Computed values

Calculations on Al4 Ga1 In1 N6 (space group Cm, No. 8) with HSE06@PBE yield a theoretical lowest direct bandgap of 3.532 eV. Calculations on rutile GeO<sub>2</sub> (space group #136) (-0.75% uniaxial strain along [001]) with GLLB-SC yield a theoretical lowest direct bandgap of 3.540 eV. Experiment gives unstrained GeO2 (rutile, P42/mnm) a band gap of 4.6 eV. Calculations on orthorhombic TiSn<sub>3</sub>O<sub>8</sub> (space group #65) with RPBE yield a theoretical lowest direct bandgap of 1.989 eV. With PBE0@PBE, we obtain for rock-salt BaSe (space group Fm-3m) a theoretical lowest direct bandgap of 3.772 eV. In experiments on it, the smallest direct gap is 3.66 eV (NaCl structure, 2 K, at X). Calculations on NiAs-type BaO (+1% biaxial strain in the (0001) plane, other dimensions held) with PBE0+SOC yield a theoretical lowest direct bandgap of 4.553 eV. Measurements on unstrained BaO (NaCl type, Fm-3m) find a smallest direct gap of 3.98 eV (single crystal, 2 K, direct gap at X point). Calculations on SnSi3O8 (space group C2) (at 9 GPa) with HSE06@PBE yield a theoretical lowest direct bandgap of 5.148 eV. With DFT-PBE, we obtain for rhombohedral LaAlO<sub>3</sub> (space group #167) (+2% biaxial strain in the (0001) plane) a theoretical lowest direct bandgap of 3.944 eV. As measured, unstrained LaAlO3 (perovskite, R-3c) has a band gap of 5.6 eV. Calculations on In2GeSiO7 (space group Cm) with PBE0@PBE yield a theoretical lowest direct bandgap of 4.768 eV. With DFT-PBEsol, we obtain for double perovskite Ba<sub>2</sub>YNbO<sub>6</sub> (+2% biaxial strain in the (111) plane, other dimensions held) a theoretical lowest direct bandgap of 2.873 eV. Experiment gives unstrained Ba2YNbO6 (Fm-3m) a band gap of 3.8 eV (powder, diffuse reflectance). With DFT-HSE06, we obtain for rhombohedral BaTiO3 (space group R3m) a theoretical lowest direct bandgap of 4.163 eV. Experiment gives BaTiO3 (tetragonal, P4mm) a smallest direct gap of 3.05 eV (single crystal, 298 K, from k^2 extrapolation, optical absorption edge). Calculations on HfGeO4 (space group P-4m2) with GW (G0W0 from PBE) yield a theoretical lowest direct bandgap of 2.110 eV. With GFN1-xTB (tight binding), we obtain for moissanite-6H (SiC) (started as P63mc (form 2)) a theoretical lowest direct bandgap of 2.961 eV. When SiC (3C, F-43m) is measured, the smallest direct gap is 6.0 eV (298 K). With PBE0, we obtain for tetragonal ordered BaZr<sub>0.5</sub>Ti<sub>0.5</sub>O<sub>3</sub> (space group #123) (+3% uniaxial strain along [110], other dimensions held) a theoretical lowest direct bandgap of 4.012 eV. With SCAN, we obtain for orthorhombic Zr<sub>3</sub>SiO<sub>8</sub> (space group #71) a theoretical lowest direct bandgap of 3.041 eV. With PBE0@PBE, we obtain for orthorhombic Ga<sub>4</sub>Al<sub>2</sub>P<sub>5</sub>As (space group #25) a theoretical lowest direct bandgap of 2.893 eV. Calculations on BaPbCl6 (space group R-3m) with DFT-HSE06 yield a theoretical lowest direct bandgap of 1.505 eV.